First-principles data

Compound; Symmetry; Theory; Average volume per atom [Å³/atom]; expt.
Bi2MgCo2O8 (bismuth magnesium cobalt oxide); C2/m; r²SCAN+U; 12.4; -
PtCuBe2; Fm-3m; r²SCAN+rVV10; 10.5; -
FeRh3Ga4 intermetallic; Im-3m; PBEsol; 13.0; -
ZrNbAl6 intermetallic; Fm-3m; r2SCAN; 16.3; -
InGaHf2N2Cl2; P-3; r²SCAN+rVV10; 18.9; -
VW7 intermetallic; Im-3m; r2SCAN; 15.6; -
B1 C1 Co1 Sc1; P4/nmm; PBEsol; 10.3; -
S; R-3; optB86b-vdW; 22.8; volume 24.10 Å³/atom (diffraction)
HgGeF6; P42/m; r2SCAN; 12.1; -
Nd2BiHfO4 (neodymium bismuth hafnium oxide); P4/mmm; r2SCAN; 17.4; -
ZrTe3 (zirconium telluride); P21/m; r²SCAN+rVV10; 29.5; volume 28.95 Å³/atom (293 K, diffraction)
Cd1 Po1; F-43m; r²SCAN+rVV10; 37.7; volume 37.01 Å³/atom (diffraction)
Ge1 Sc2 Te1; R-3m; r²SCAN+rVV10; 23.1; -
Na1 S2 Se1 Y2; P63/mmc; r2SCAN; 23.2; -
CaZnSn3O8 (calcium zinc tin oxide); P63mc; r2SCAN; 13.3; -
La1 S4 Sb1 Tl2; C2; r²SCAN+rVV10; 27.5; -
Al1 P1 Si1; Pmn21; r²SCAN+rVV10; 20.4; -
K2PtTe (potassium platinum telluride); P63/mmc; r²SCAN+rVV10; 28.2; -
HoRu3B2; P6/mmm; r2SCAN; 13.0; volume 13.01 Å³/atom (diffraction)
ZnMnSe2 (zinc manganese selenide); I-42d; HSE06; 24.5; -
Pb2In2S5; C2/m; r2SCAN; 25.5; -
CdZnSb2; P212121; r²SCAN+rVV10; 26.5; -
ZrSn2Se4 (zirconium tin selenide); C2/m; r²SCAN+rVV10; 30.8; -
Ba2 K2 Sb2 Te2 Zr1; P21/c; r2SCAN; 44.3; -
SrZrSe3; Pnma; r²SCAN+rVV10; 25.8; -
Al2 Ga3 In1 Li2 Mg4 Te10; P2; r²SCAN+rVV10; 31.1; -
Lu4V3IrB16 (lutetium vanadium iridium boride); Pm; HSE06; 9.8; -
Ba3 Ge2 N6 Na4; C2/m; r2SCAN; 16.6; -
LiTiPtIn intermetallic; F-43m; r2SCAN; 16.0; -
Mg2 O6 Sb1 Y1; C2/m; r2SCAN; 12.8; -
Bi1 La2 Na1 S1 Se1; R3m; rev-vdW-DF2; 32.4; -
β-InGaO3; -; r2SCAN; 12.4; InGaO3 (P63/mmc): volume 11.42 Å³/atom (diffraction)